{"formula": "In6P5As", "sg": "No. 8", "case": "+2% [001] uniaxial strain", "xc": "PBEsol", "V/N [A^3/atom]": 25.9}
{"formula": "Ga4InAlAs6", "sg": "No. 8", "case": "biaxial ε∥ = +3.6%, (001) plane", "xc": "PBE", "V/N [A^3/atom]": 26.5}
{"formula": "Al2SeS", "sg": "No. 187", "case": "biaxial ε∥ = +0.8%, (0001) plane", "xc": "PET-OMat-S+D3(BJ) (machine-learned potential)", "V/N [A^3/atom]": 23.1}
{"formula": "Cd2MgS2Se", "sg": "No. 156", "case": "pressure: 2 GPa", "xc": "CHGNet 0.3.0 (machine-learned potential)", "V/N [A^3/atom]": 25.4}
{"formula": "Hf5Sr", "sg": "No. 10", "case": "+2.25% [010] uniaxial strain", "xc": "PBEsol", "V/N [A^3/atom]": 24.3}
{"formula": "Zn3MgO4", "sg": "No. 8", "case": "biaxial ε∥ = +3%, (001) plane", "xc": "CHGNet 0.3.0+D3(BJ) (machine-learned potential)", "V/N [A^3/atom]": 12.3}
{"formula": "Ga2In2SeTe3", "sg": "No. 42", "case": "biaxial ε∥ = +1.5%, (100) plane", "xc": "r2SCAN", "V/N [A^3/atom]": 30.9}
{"formula": "tausonite (TiSrO3)", "case": "biaxial ε∥ = +4.5%, (001) plane", "xc": "PBE", "V/N [A^3/atom]": 13.1, "lab value": "unstrained TiSrO3 (Pm-3m): volume 11.85 Å³/atom (diffraction)"}
{"formula": "SnGeS4", "sg": "No. 156", "xc": "PBE+D3(BJ)", "V/N [A^3/atom]": 20.9}
{"formula": "HfZr3O8", "sg": "Amm2", "xc": "PBE", "V/N [A^3/atom]": 11.5}
{"formula": "KScHf2O6", "sg": "Amm2", "xc": "PBEsol", "V/N [A^3/atom]": 13.5}
{"formula": "HfSSe", "sg": "No. 160", "xc": "PET-OMat-S (machine-learned potential)", "V/N [A^3/atom]": 24.7}